Simulation summary

| crystal | space group | case | experiment | theory | mean atomic volume [Å³ per atom] |
|---|---|---|---|---|---|
| Li2InAlSeS3 | P1, #1 | (001) biaxial strain, ε = +1.6% | - | BEEF-vdW | 22.8 |
| Zn3CdSSeTe2 | Cm, #8 | - | - | Stillinger-Weber (force field) | 26.1 |
| LaLuO3 | P-6m2 | - | - | PBE0 | 20.0 |
| γ-TiCu | - | (110) biaxial strain, ε = -3% | unstrained TiCu (P4/nmm): volume 14.22 Å³/atom (diffraction) | r2SCAN+D3(BJ) | 13.2 |
| CdGa2O4 | P-42m, #111 | - | - | mBEEF | 14.5 |
| MgZrCuAg | F-43m, #216 | - | - | mBEEF | 17.4 |
| Ba4Hf3SnO12 | P4/mmm, #123 | - | - | AM05 | 14.2 |
| Zn2SiO4 | Fd-3m, #227 | - | Zn2SiO4 (R-3): volume 12.46 Å³/atom (diffraction) | DFT-r2SCAN | 9.6 |
| Sr2HgO3 | I4/mmm, #139 | - | - | SevenNet-l3i5+D3(BJ) (machine-learned potential) | 16.4 |
| Li2HfZnIn2 | I4mm, #107 | - | - | DFT-r2SCAN | 18.0 |
| B3N2P | I-4m2, #119 | under an applied pressure of 12 GPa | - | DFT (LDA) | 7.2 |
| LiS8 | P-1, #2 | under an applied pressure of 1.5 GPa | - | HSE06+D3(BJ) | 18.7 |
| ScZr3 | P4/mmm, #123 | - | - | AM05 | 22.6 |
| TiAuIn | F-43m | - | - | DFT-r2SCAN | 20.8 |
| PbO | Imm2, #44 | (001) biaxial strain, ε = +0.8% | unstrained PbO (P4/nmm): volume 19.63 Å³/atom (78 K, diffraction) | MACE-MPA-0 (machine-learned potential) | 22.7 |
| ZnZrO3 | R3c, #161 | - | - | DFT-PBEsol | 11.6 |
| Na2PdH6 | Fm-3m, #225 | +1% strain applied along the [001] axis | - | optB88-vdW | 10.8 |
| IrNiSi2 | Pmm2 | - | - | DFT-PBEsol | 12.4 |
| Mo2SSe2Te | Pm | -2% biaxial strain in the (001) plane | - | HSE06+D3 | 20.1 |
| KAuO2 | Cmcm, #63 | (001) biaxial strain, ε = +0.75% | unstrained KAuO2 (Pmmm): volume 15.75 Å³/atom (diffraction) | DFT-r2SCAN | 19.3 |
| ZnPbAsSb | Cc, #9 | - | - | DFT-PBEsol | 29.2 |
| L12 Mn3Ge | Pm-3m, #221 | (001) biaxial strain, ε = +2% | - | optB86b-vdW | 12.0 |
| Ga4GeP2Se | I-42m, #121 | - | - | DFT-HSE06 | 22.1 |
| CdZn4Se4Te | R3m, #160 | under an applied pressure of 2 GPa | - | r2SCANh+SOC | 24.1 |